Computed values

## HfNi3Si4 (Pm), -4.5% (010) biaxial strain, out-of-plane dimension fixed
r²SCAN-L results
density of states within about 0.2 eV of the Fermi level: 0.390 states/eV per atom
energy relative to the unstrained cell: 74.20 meV/atom
mean in-plane stress, positive in tension: -20.95 GPa

## CsSrCO3F (P-6m2), -2% biaxial strain in the (11-20) plane
LDA results
mean electron effective mass: 0.49 m_e

## Ti2FeNi9 (P4/mmm)
PBEsol results
transverse speed of sound in a polycrystal: 3.576 km/s
elastic Debye temperature: 532.9 K

## C10H8Cl2CuI2N2 (P-1)
LDA results
largest spin moment on one atom: 0.494 μB

## CS14 (R-3m), (0001) in-plane biaxial strain of +1.5%
r²SCAN+D3(BJ) results
hole mass (harmonic mean over directions): 2.437 m_e
energy relative to the unstrained cell: 0.731 meV/atom
mean in-plane stress, positive in tension: 0.295 GPa

## Pb4Zn2Se3Te3 (C2/m), at 6 GPa
PBEsol results
volume: 24.7 Å³/atom

## zircon ScVO4, (001) in-plane biaxial strain of +1%
AK13 results
theoretical smallest direct gap: 3.189 eV
experiment: unstrained ScVO4 (I41/amd): optical gap = 3.49 eV (77 K, lowest band of the luminescence excitation spectrum)

## K4Ag3AuZr2S8 (C2), uniaxial strain ε = -0.8% along [001]
PBE0-1/3 results
theoretical smallest direct gap: 3.908 eV

## GdYO4 (Cm)
MACE-MPA-0 (machine-learned potential) results
volume: 13.5 Å³/atom

## RbTaF6 (R-3m)
OFR2 results
remark: doubtful
mean electron effective mass: 6.76 m_e

## PbZn5Te6 (P3m1)
SevenNet-0 (machine-learned potential) results
shear modulus (Hill average): 10.43 GPa
Young's modulus (Hill average): 28.67 GPa
elastic constant C11: 56.23 GPa
elastic constant C12: 29.27 GPa
elastic constant C13: 26.57 GPa
elastic constant C33: 65.35 GPa

## TiCoGe (P-62m), P = 10 GPa
PET-OMat-S (machine-learned potential) results
volume: 13.0 Å³/atom

## Al3NbO7 (Pnma)
HSE06 results
formation energy: -2.76 eV/atom

## In7Te (Fm-3m), +1.5% uniaxial strain along [110]
PBEsol+D3(BJ) results
remark: doubtful: the k-mesh, or the interpolation on it, may be too coarse
density of states within about 0.2 eV of the Fermi level: 0.392 states/eV per atom

## Pt3Pd5 (I-4m2)
HSE06 results
theoretical band gap: 0.00 eV

## Hf2TiSSe5 (P3m1), +0.5% biaxial strain in the (0001) plane
rev-vdW-DF2 results
density of states within about 0.2 eV of the Fermi level: 0.139 states/eV per atom
energy relative to the unstrained cell: 0.409 meV/atom
mean in-plane stress, positive in tension: 0.665 GPa

## Nb4RuCo4Ni (P4/mmm)
PBEsol results
remark: doubtful
formation energy: -0.07 eV/atom

## NbW4Cr5 (P4/mmm)
LDA results
density of states within about 0.2 eV of the Fermi level: 0.669 states/eV per atom

## InGaAs2 (R-3m), +1.5% (11-20) biaxial strain, out-of-plane dimension fixed
PBEsol results
density of states within about 0.2 eV of the Fermi level: 0.554 states/eV per atom
mean Fermi velocity: 7.759 10⁵ m/s

## TiHg (P4/nmm)
r2SCAN results
volume: 18.8 Å³/atom
experiment: TiHg (P4/mmm): volume = 18.29 Å³/atom (diffraction)

## Pb5SnTe6 (C2/m)
r2SCAN results
formation energy: -0.47 eV/atom

## V6AlGa (Amm2)
LAK results
remark: doubtful: it includes the strain energy of another functional's geometry
formation energy: -0.22 eV/atom

## Mo2Cr2C3 (C2/m), -1.5% uniaxial strain along [010]
OFR2 results
theoretical band gap: 0.00 eV

## WMoS2Se2 (P-6m2)
rev-vdW-DF2 results
theoretical band gap: 0.59 eV
experiment: WMoS2Se2 (alloy, P63/mmc): optical gap = 1.74 eV (nanostructure, UV-Vis absorbance)